{"formula": "InSbSe2", "sg": "C2/m", "xc": "sX-LDA", "calculated lowest direct band-gap energy E_dir [eV]": 0.651}
{"formula": "Ag2HgSiSe3Te", "sg": "No. 8", "case": "biaxial ε∥ = +0.75%, (010) plane", "xc": "PET-OMat-S (machine-learned potential)", "V/N [Å³/atom]": 28}
{"formula": "copper antimony disulfide", "sg": "No. 160", "xc": "MACE-MPA-0 (machine-learned potential)", "remark": "without LO-TO splitting", "top zone-centre optical mode [cm^-1]": 325, "experimental value": "CuSbS2 (chalcostibite, Pnma): highest zone-centre phonon = 335 cm⁻¹ (film, Raman)"}
{"formula": "Pt4AuNi5", "sg": "No. 123", "xc": "DFT-LDA", "net spin moment [Bohr magnetons per atom]": 0.3}